First-principles data

When AgAlTe2 (I-42d) is measured, the band gap is 2.35 eV. GGA-PBEsol gives AgAlTe2 (silver aluminum telluride) (I-42d, tetragonal) a computed band gap of 1.1 eV. HSE predicts that Pd2GeSi(100) surface (P21, monoclinic) (thickness t = 4.9 Å) has a computed band gap of 0.0 eV. GGA-PBEsol gives Ga3InN2As2 (R3m, rhombohedral) a computed band gap of 0.0 eV. HSE gives YSc3Rh4Te4 (yttrium scandium rhodium telluride) (P-43m, cubic) a computed band gap of 1.0 eV. HSE predicts that the (100) surface of YPt2Si (Pnma) (3.6 Å film) has a computed band gap of 0.0 eV. HSE predicts that the (100) facet of BaPt2Zn2 intermetallic (I4/mmm, tetragonal) (thickness t = 8.6 Å) has a computed band gap of 0.0 eV. HSE predicts that RhAsTe (P213, cubic) has a computed band gap of 1.0 eV. GGA-PBEsol predicts that YRh2PdGa4 (R-3m) has a computed band gap of 0.0 eV. HSE gives 3R-AlCuO2 a computed band gap of 3.5 eV. HSEsol gives the (0001) surface of Ti2VMo2 (R-3m) (18.0 Å film) a computed band gap of 0.0 eV. HSE predicts that the (001) facet of Pt5NiCu6 intermetallic (Immm, orthorhombic) (thickness t = 5.7 Å) has a computed band gap of 0.0 eV. TASK predicts that HfTiSnS6 (hafnium titanium tin sulfide) (P1, triclinic) has a computed band gap of 1.1 eV.